Computed values

With DFT-r2SCAN, we obtain for a (013)-oriented surface of Au2ZnAl2 (Pmmn, no. 59) a work function of 4.3 eV.
Calculations on SrCdS2 (Pnma, no. 62) with DFT-r2SCAN yield a shear modulus of 27 GPa and a Young's modulus of 68 GPa.
When SnS2 (P-3m1) is measured, the smallest direct gap is 2.88 eV (optical measurement). With DFT-HSE06, we obtain for tin disulfide (P21/c, no. 14) a theoretical least direct gap of 3.07 eV.
With DFT-r2SCAN, we obtain for Tb6ScS8 (Fm-3m) a shear modulus of 55 GPa and a Young's modulus of 136 GPa.
Calculations on Y2PtGe (Amm2) with DFT-r2SCAN yield a mean ε2 of the transitions between bands from 800 to 2500 nm of 22.7, a mean absorption of a small sphere in water from 700 to 1350 nm of 5.7 μm² per μm³ and a mean absorption of a small sphere in water from 400 to 700 nm of 17.9 μm² per μm³.
Calculations on the (010) surface of TmTaO4 (P2/c) with r2SCAN+rVV10 (remark: 4f levels left out) yield an ionization potential of 8.1 eV.
With DFT-r2SCAN, we obtain for HfTa2C2 (Immm, no. 71) a magnetic moment of 0.0 μB/atom.
Calculations on 1T-lithium titanium disulfide with r2SCAN+rVV10 yield a plasma frequency along a of 2.97 eV, a plasma frequency along b of 2.97 eV, a plasma frequency along c of 1.26 eV and a highest plasma frequency of any direction of 2.97 eV.
With DFT-r2SCAN, we obtain for MnCo (Pm-3m, no. 221) a volume of 11 Å³/atom.
Calculations on a (301)-oriented surface of antimony trisulfide (Pnma, no. 62) with r2SCAN+rVV10 yield a surface energy of 0.3 J/m2.
With G0W0 from r2SCAN, we obtain for Sn5SbTe4 (I4/mmm, no. 139) a lifetime of electrons at 2 eV by G0W0 of 15.0 fs, an inelastic mean free path of electrons at 2 eV by G0W0 of 18.9 nm, an inelastic mean free path of electrons at 5 eV by G0W0 of 2.3 nm, a lifetime of holes at 2 eV by G0W0 of 11.4 fs and an inelastic mean free path of holes at 2 eV by G0W0 of 8.1 nm.
Calculations on C14 HfFe2 (P63/mmc, no. 194) with DFT-r2SCAN yield a volume of 14 Å³/atom.